DFT results

When Fe2CoPd (space group P4/mmm, no. 123) (biaxial ε_∥ = -4.5%, (001) plane) is calculated with DFT-PBE, the strain along the (001) plane normal is 6.551 %.
We ran DFT (LDA) on fcc cobalt and found that its Debye temperature (elastic) is 562.2 K. As measured, it has a Debye temperature of 410 K (cubic).
We ran PBE+D3(BJ) on SnPtS4 (space group P3m1) (+1.6% biaxial strain in the (0001) plane) and found that its lowest ω_opt(Γ) (< 0 if imaginary) is 30.25 cm^-1, its mean electronic dielectric constant ε_∞ is 11.45 and its n_∞ (orientational average) is 3.383.
We ran MACE-MPA-0 (machine-learned potential) on VHI (space group P6_3/mmc, no. 194) and found that its second-order elastic constant C44 is 1.78 GPa.
When Ba2MnO3 (space group C2/c, no. 15) is calculated with DFT (r2SCAN), the largest on-site spin moment is 4.260 Bohr magnetons.
When sodium ferrite (space group C2/m, no. 12) (biaxial ε_∥ = +1.6%, (100) plane) is calculated with DFT-PBE, the net spin moment is 0.0 μB/atom. In experiments on unstrained NaFeO2 (R-3m), the saturation moment per atom is 1.25 μB (in a saturating field, pulsed-field magnetization to 25 T).
We ran DFT-PBE on body-centered tetragonal zinc(II) oxide (remark: doubtful: it includes the strain energy of another functional's geometry) and found that its energy relative to zinc blende is 15.41 meV/atom.
When Mn2NiAuSb2 (space group R3m, no. 160) is calculated with DFT-PBE, the lattice parameter along the a axis is 4.353 Å, the c lattice constant is 21.65 Å, the D_calc is 8.537 g/cm^3, the mean NN distance is 2.592 Å, the d_min(Au–first shell) is 2.717 Å and the distance from Au to its farthest first-shell neighbor is 2.845 Å.